How well do first-principles methods describe Sm5Ga3 (P4/ncc)?

Volume: calculated: DFT (r2SCAN) 27.15 Å³/atom | experiment: 26.99 Å³/atom (293 K, diffraction)